Simulation summary

DFT-PBEsol gives Cd3InGaGeO8 in Cm a computed E_gap of 0.40 eV.

HSE06@PBE gives antifluorite dilithium telluride a computed E_gap of 3.11 eV.

DFT-PBEsol gives CdZnSSe (11-20) in P3m1, no. 156 (film thickness 6.1 Å) a computed E_gap of 1.94 eV. Measurements on Cd0.5Zn0.5S0.5Se0.5 (wurtzite, P63mc) find a band gap of 2.45 eV (film, 300 K, optical transmission).

RPBE gives cadmium mercury zinc telluride (CdHgZnTe3) in Imm2, no. 44 a computed E_gap of 0.63 eV.

HSE06@PBE predicts that hexagonal trisodium antimonide (0001) (film thickness 4.8 Å) has a computed E_gap of 1.10 eV. When bulk Na3Sb (α, P63/mmc) is measured, the band gap is 1.1 eV.

HSE03 predicts that the (11-20) face of lead tin cadmium sulfide (Pb2SnCd2S5) in R3m, no. 160 (film thickness 8.0 Å) has a computed E_gap of 1.84 eV.

WC predicts that GaAl2PSbAs in P1, no. 1 has a computed E_gap of 1.07 eV.

DFT-PBEsol gives scandium gallium indium nitride (ScGa2In3N6) in C2/m, no. 12 a computed E_gap of 1.08 eV.

DFT-HSE06 gives a sheet of SnMgO2 a computed E_gap of 3.21 eV.

PW91 gives strontium hafnium zirconium oxide (Sr2HfZrO6) in I4/m, no. 87 a computed E_gap of 3.88 eV.

HSE06@PBE gives gallium aluminum antimonide (Ga2AlSb3) in P3m1, no. 156 a computed E_gap of 1.06 eV.

HSE06@PBE gives GaAl2PSb2 in P3m1, no. 156 a computed E_gap of 0.69 eV.

revPBE predicts that ZrSi2N4 in P21/m, no. 11 has a computed E_gap of 1.91 eV.

DFT (LDA) predicts that the (010) surface of GeSi2N4 in P21/m (5.9 Å film) has a computed E_gap of 1.69 eV.

LDA (VWN) gives intermetallic Sc2Ni2Sn in P4/mbm, no. 127 a computed E_gap of 0.00 eV.

PW91 gives MgSiN2 in P3m1 a computed E_gap of 1.53 eV. Experiment gives MgSiN2 (Pna21) a band gap of 5.6 eV (X-ray emission and absorption).

rev-vdW-DF2 predicts that a sheet of SnO in Pmn21 (3 layers) has a computed E_gap of 1.82 eV. When SnO (P4/nmm) is measured, the optical gap is 4.2 eV (nanostructure, 1 layer, electron energy-loss onset).

WC predicts that 2H-carborundum (11-20) in P63mc, no. 186 (film thickness: 6.2 Å, termination: H) has a computed E_gap of 3.33 eV. As measured, bulk SiC (2H, P63mc) has a band gap of 3.2 eV.

DFT-HSE06 gives a two-dimensional (2D) nanosheet of tin zirconium platinum sulfide (Sn2ZrPtS8) a computed E_gap of 1.87 eV.

HSE06@PBE predicts that disodium acetylide in I41/acd, no. 142 has a computed E_gap of 4.60 eV.

HSE06@PBE gives a sheet of CdZnCl4 in C2/m (2 layers) a computed E_gap of 5.32 eV.

DFT-r2SCAN gives the (10-10) face of manganese palladium germanide (MnPdGe) in P-62m, no. 189 (film thickness 4.1 Å) a computed E_gap of 0.00 eV.

DFT (LDA) gives elemental manganese in P4132, no. 213 a computed E_gap of 0.00 eV. As measured, it has a band gap of 0 eV (a metal, no gap).

DFT-PBEsol predicts that In5P2AsSb2 (010) in Cm, no. 8 (film thickness 6.5 Å) has a computed E_gap of 0.33 eV.